Simulation summary

Within r2SCAN+D3(BJ), N incorporated on the O sublattice (N_O) in α-SnO [P4/nmm] (12.5% N doping) is found to have an a of 3.773 Å, a cell parameter along the c axis of 4.705 Å, an average bond length at the dopant site (4 nearest neighbors) of 2.163 Å and a per-atom volume change ΔV/V0 of -2.858 %.

A (101) film of CuO (thickness of about 8 Å, with substitution of the outermost O by S) was studied in LDA, where its net magnetization equals 0.00 μ_B/atom.

Within GGA-PBEsol, a neutral vacant Si site (Va_Si) (site 1 of 4) in GeSi2C3 [Cm] (relative to the pure elements, supercell of 36 atoms) is found to have an E_f of 1.56 eV.

Within HSEsol, a neutral S antisite on the Se site (S_Se) in CdHgSSe [R3m] (28-site supercell) is found to have a calculated widest band gap in the vicinity of the Fermi level of 0.777 eV and a calculated energy gap between occupied and unoccupied states of 0.777 eV.

Within r2SCAN+rVV10, Bi4Sb4S6Te5Se [Pm] is found to have a me* of 0.34 m₀.

Within PBE+D4, LiAlS2 [R3m] (remark: doubtful) is found to have a harmonic mean of the directional hole effective masses of 0.905 m₀.

MnVInB2 [C2/m] was studied in GGA-PBEsol, where its E_form equals -0.31 eV/atom.

The (100) facet of ε-Cu3Sn [Pmmn] (thickness t = 4.3 Å) was studied in GGA-PBEsol, where its surface energy equals 1.09 J/m^2.

Within r2SCAN+rVV10, Y3Sb2P [Immm] (remark: doubtful: it includes the strain energy of another functional's geometry) is found to have an alloy formation enthalpy from the Fm-3m parent compounds YSb and YP of 52.51 meV/atom.

WTe2 [Pmn21] was studied in GGA-PBE, where its calculated bandgap energy equals 0.00 eV. Experiment gives WTe2 (1T' monolayer, Pmn21) a band gap of 0.06 eV (monolayer, film, doped, ARPES).

Within TPSS, a neutral Hf antisite on the Zr site (Hf_Zr) in HfZrSe4 [I-4m2] (relative to the pure elements, supercell of 30 atoms) (remark: doubtful: it includes the strain energy of another functional's geometry) is found to have an E_f of 0.10 eV.

Within HSE06@PBE, the (11-20) facet of MgCdSe2 [P3m1] (thickness t = 4.3 Å) is found to have an EA of 3.38 eV.

Within r²SCAN, InGaAl2O6 [Cm] is found to have a calculated widest band gap in the vicinity of the Fermi level of 3.182 eV and a calculated energy gap between occupied and unoccupied states of 3.182 eV.

Within r²SCAN, a neutral S antisite on the W site (S_W) (next to 5 S and 1 Se) in a sheet of W2MoS5Se (relative to the pure elements, supercell of 27 atoms) is found to have an E_f of 6.08 eV.

Within revPBE+D3(BJ), the (11-20) facet of LuLa [P-6m2] (thickness t = 10.6 Å) (remark: doubtful: it includes the strain energy of another functional's geometry) is found to have a surface energy of 1.20 J/m^2.

Within MACE-MPA-0 (machine-learned potential), the (100) surface of PtCu5 [C2/m] (20.9 Å film) is found to have a surface energy of 1.45 J/m^2.

Within r²SCAN, beta-Ga2O3 is found to have an a of 12.26 Å, a cell length b of 3.039 Å and a cell parameter along the c axis of 5.808 Å. In experiments on it, a = 4.982, c = 13.433 Å (298 K, on the paper's own axes).

orthorhombic WP2 was studied in r²SCAN, where its mean density of states in a window of roughly ±0.2 eV centred on EF equals 0.165 states/eV per atom.

Within revPBE, the (10-10) surface of ZrN [P63/mmc] (5.5 Å film) is found to have a work function of 3.20 eV. Experiment gives ZrN (Fm-3m) a work function of 3.9 eV.

MnP-type CrP was studied in GGA-PBE (remark: doubtful: it includes the strain energy of another functional's geometry), where its E_form equals -0.54 eV/atom. When it is measured, the formation enthalpy is -106.7 kJ/mol (298 K).

The (100) facet of Sr2TiSnO6 [I4/m] (thickness t = 11.2 Å) was studied in GGA-PBEsol, where its surface energy equals 1.13 J/m^2.

The (11-20) facet of delafossite PdCoO2 [R-3m] (thickness t = 7.0 Å) was studied in r²SCAN, where its work function equals 4.66 eV. In the lab, PdCoO2 (R-3m) shows a work function of 7.8 eV (single crystal, (0001) face, scanning tunnelling microscopy).

Within GGA-PBE, the (10-10) surface of NaSrP [P-62m] (6.7 Å film) is found to have a calculated direct band gap of 0.360 eV.

Within GGA-PBEsol, a neutral Si vacancy (site 3 of 7) in Sn2GeSi7 [Imm2] (30-atom cell) is found to have a calculated energy gap between occupied and unoccupied states of 0.000 eV.

Within PBE+D3, the (110) facet of AlAs (thickness t = 6.1 Å) (remark: doubtful: it includes the strain energy of another functional's geometry) is found to have a surface energy of 0.94 J/m^2.

Within GGA-PBE, Sr3Ta2NbO9 [P-3m1] is found to have a mean density of states in a window of roughly ±0.4 eV centred on EF of 0.226 states/eV per atom.

TiMoSi2 [Pmn21] was studied in r²SCAN, where its a equals 3.942 Å, its cell length b equals 6.051 Å and its cell parameter along the c axis equals 4.837 Å.

Within revPBE, the (111) facet of L12 LiAu3 (thickness t = 6.9 Å) (remark: doubtful) is found to have a mean density of states in a window of roughly ±0.2 eV centred on EF of 0.393 states/eV per atom.

Within r²SCAN, the (001) surface of diamond cubic Si [Fd-3m] (4.1 Å film, hydrogen-capped) is found to have an ionization potential (IP) of 5.86 eV.

Within GGA-PBEsol, a neutral Bi antisite on the Sb site (Bi_Sb) in kyawthuite (BiSbO4) [C2/c] (relative to the pure elements, supercell of 36 atoms) is found to have an E_f of 2.47 eV.

Within r²SCAN, the (11-20) facet of MgY2C2 [P-6m2] (thickness t = 3.7 Å) (remark: doubtful: it includes the strain energy of another functional's geometry) is found to have a surface energy of 0.87 J/m^2.

Zr2SnGeO8 [I-42m] was studied in GGA-PBEsol, where its mass density equals 6.414 g/cc, its nearest-neighbor distance averaged over all atoms equals 1.951 Å, its a equals 4.992 Å, its cell parameter along the c axis equals 10.43 Å, its average nearest-neighbor distance around Zr (CN = 4) equals 2.039 Å and its average nearest-neighbor distance around Sn (CN = 4) equals 2.161 Å.